Computed values

Calculations on Cr2RhCo [No. 225] with DFT-LDA yield a magnetization M of 1.42 Bohr magnetons per atom. With HSE03, we obtain for a sheet of CuI (two layers, parallel, I over I) an EA of 2.53 eV. With GGA-PBE, we obtain for MgZnCd2O4 [No. 8] (superlattice, 1/1 stacking) a harmonic mean of the directional hole effective masses of 0.430 m0. Measurements on SrS (Fm-3m) find a volume of 27.26 Å³/atom (diffraction). With r²SCAN+D3(BJ), we obtain for rock-salt strontium sulfide a volume per atom of 27.2 Å³ per atom. Calculations on AgCu2Sn [No. 25] with GGA-PBEsol yield an average DOS within approximately ±0.4 eV of the Fermi level of 0.268 states/eV per atom. With GGA-PBE, we obtain for Li3PSe2S2 [No. 42] (superlattice, 1/1 stacking) an average distance from S to its 4 nearest neighbors of 2.383 angstrom. Calculations on ZnSnSbAs [No. 24] (superlattice, 1/1 stacking) with GGA-PBEsol yield an average DOS within approximately ±0.4 eV of the Fermi level of 0.067 states/eV per atom. Calculations on HfMoC2 [No. 164] with DFT-LDA (remark: doubtful: it includes the strain energy of another functional's geometry) yield a heat of formation of -0.13 eV atom⁻¹.